DFT results

formula  symmetry  case  expt.  functional  remark  result
manganese platinum phosphide MnPtP  #189  -  -  DFT-PBE  -  volume 14.3 Å³/atom
Pd8In3Sn  P-6m2  at 4 GPa  -  DFT-r2SCAN  -  near-Fermi-level density of states (DOS, window half-width ≈ 0.4 eV) 0.356 states/eV per atom
NbTiCN  #156  -  -  DFT (LDA)  -  near-Fermi-level density of states (DOS, window half-width ≈ 0.2 eV) 0.455 states/eV per atom; mean Fermi velocity ⟨v_F⟩ 3.248 10⁵ m/s
NbMoO5  Amm2  +1.2% biaxial strain in the (001) plane  -  DFT-PBEsol  -  longest Nb bond length in the first coordination shell 2.013 angstrom; perpendicular strain ε_⊥ along the (001) normal -1.074 %
cubic RbCaF3  -  -  volume 17.56 Å³/atom (diffraction)  PET-OMAD-S (machine-learned potential)  -  volume 17.5 Å³/atom
GaAl2BP4  #8  -  -  DFT-PBE  -  volume 18.3 Å³/atom
Tl2OsCl3Br3  Fmm2  -  -  DFT-r2SCAN  -  net magnetization 0.22 μB per atom
Fe-Ni compound FeNi5  #164  -  -  DFT-PBE  -  a 2.495 angstrom; c 12.26 angstrom; calculated density 8.776 g cm⁻³; average nearest-neighbor distance 2.490 angstrom; shortest Fe nearest-neighbour distance 2.495 angstrom; longest Fe bond length in the first coordination shell 2.507 angstrom
ilmenite-type NiTiO3  -  (0001) in-plane biaxial strain of -2.4%  unstrained NiTiO3 (R-3): volume 10.11 Å³/atom (diffraction)  rigid-ion Morse (force field)  -  volume 10.1 Å³/atom
cinnabar (HgS)  -  -  band gap 2.1 eV (red form)  GW (G₀W₀@PBE)  -  theoretical min. direct gap 2.085 eV
hafnium zirconium titanium oxide HfZr2TiO8  #115  16 GPa  -  MACE-MPA-0 (machine-learned potential)  -  volume 10.4 Å³/atom
Ti-Ta-Nb-Al compound Ti2TaNbAl12  #47  -  -  DFT-PBEsol  -  volume 15.6 Å³/atom
Cu-Al compound CuAl3  #221  -  -  PET-OMat-S (machine-learned potential)  -  formation energy per atom -0.03 eV atom⁻¹
tungsten molybdenum oxide W3MoO12  #107  (100) in-plane biaxial strain of -0.75%  -  DFT-PBEsol  -  c 7.817 angstrom; calculated density 6.339 g cm⁻³; average nearest-neighbor distance 1.823 angstrom; shortest Mo nearest-neighbour distance 1.735 angstrom; longest Mo bond length in the first coordination shell 1.896 angstrom; perpendicular strain ε_⊥ along the (100) normal 0.115 %
TiTaB2  R-3m  -  -  DFT-PBE  -  near-Fermi-level density of states (DOS, window half-width ≈ 0.2 eV) 0.365 states/eV per atom; mean Fermi velocity ⟨v_F⟩ 6.589 10⁵ m/s; directionally averaged bare plasma frequency 6.176 eV; intraband plasma energy for polarisation parallel to the basal plane 6.179 eV; c-axis Drude plasma frequency 6.168 eV; ρ × λ (directional average) 9.000 10⁻¹⁶ Ω m²
CuPt-ordered InGaP2  #160  -  -  PET-OMAD-S (machine-learned potential)  -  lowest q = 0 optical phonon frequency ν_opt (minus sign if imaginary) 56.73 cm⁻¹
GeSiO4  #69  6 GPa  -  SevenNet-l3i5+D3(BJ) (machine-learned potential)  -  volume 18.5 Å³/atom
manganese sulfide MnS  #166  (0001) in-plane biaxial strain of +3.6%  unstrained MnS (α, Fm-3m): ordered moment 5 μB (for Mn, low temperature, neutron diffraction)  MS2  -  direction-averaged hole mass m_h (harmonic mean) 0.339 m0; largest atomic spin magnetic moment 4.173 μB
zinc-blende SiGe  -  1 GPa  Si0.5Ge0.5 (diamond-type random alloy, Fd-3m): highest zone-centre phonon 490 cm⁻¹ (film, 300 K, Raman scattering)  Tersoff (force field)  without LO-TO splitting  ω_max(Γ) 453 cm⁻¹
rock-salt RbH  #225  (001) plane strained biaxially by +1.5%, remaining dimensions unchanged  -  DFT-PBEsol  -  effective mass of electrons 0.46 m0
Mg-Ga compound MgGa5  #187  -  -  PET-MAD-S 1.6 (machine-learned potential)  doubtful: it relaxed to a cell whose proportions differ from the given one's by over 8%  formation energy per atom 0.08 eV atom⁻¹
CsCl-type AgZn  -  -  C11 101.9 GPa (ultrasonic pulse-echo data of Matsuo 1980)  optB88-vdW  -  near-Fermi-level density of states (DOS, window half-width ≈ 0.2 eV) 0.254 states/eV per atom; mean Fermi velocity ⟨v_F⟩ 14.61 10⁵ m/s; shear modulus (VRH average) 19.18 GPa; isotropic Young's modulus in the Voigt–Reuss–Hill (VRH) scheme 53.62 GPa; second-order elastic constant C11 91.90 GPa; second-order elastic constant C12 85.04 GPa
CsAgF2  P4/mmm  -  -  PET-MAD-S 1.6 (machine-learned potential)  -  second-order elastic constant C44 5.40 GPa
Cd3S2Se  #164  (10-10) in-plane biaxial strain of +1%  -  DFT-r2SCAN  doubtful: it includes the strain energy of another functional's geometry  E(ε) − E(0) -0.756 meV/atom
cobalt nickel silicide Co3NiSi8  #12  (001) in-plane biaxial strain of +1%  -  DFT-PBEsol  -  a 12.61 angstrom; b lattice parameter 3.802 angstrom; c 6.465 angstrom; calculated density 5.018 g cm⁻³; average nearest-neighbor distance 2.300 angstrom; shortest Si nearest-neighbour distance 2.290 angstrom
Al3B5N8  #44  3 GPa  -  vdW-DF-C09  -  effective mass of electrons 0.82 m0
ZnTe  P63mc  +1.5% uniaxial strain along [11-20]  unstrained ZnTe (F-43m): volume 28.22 Å³/atom (diffraction)  Stillinger-Weber (force field)  -  volume 28.5 Å³/atom
SnPb3S4  Cmmm  -  -  DFT-PBEsol  -  lowest q = 0 optical phonon frequency ν_opt (minus sign if imaginary) -38.23 cm⁻¹
Sb2RuFeO6  #12  -  -  DFT-PBE  -  shortest Fe nearest-neighbour distance 1.998 angstrom; longest Fe bond length in the first coordination shell 2.039 angstrom
PbCd2SeTe2  #44  4 GPa  -  SevenNet-0 (machine-learned potential)  -  volume 33.9 Å³/atom
TiSiO4  #216  -  -  r²SCAN+D3(BJ)-ATM  -  theoretical energy band gap 4.60 eV
Hf2ZrTiO8  P2  -  -  DFT-PBE  -  effective mass of electrons 0.96 m0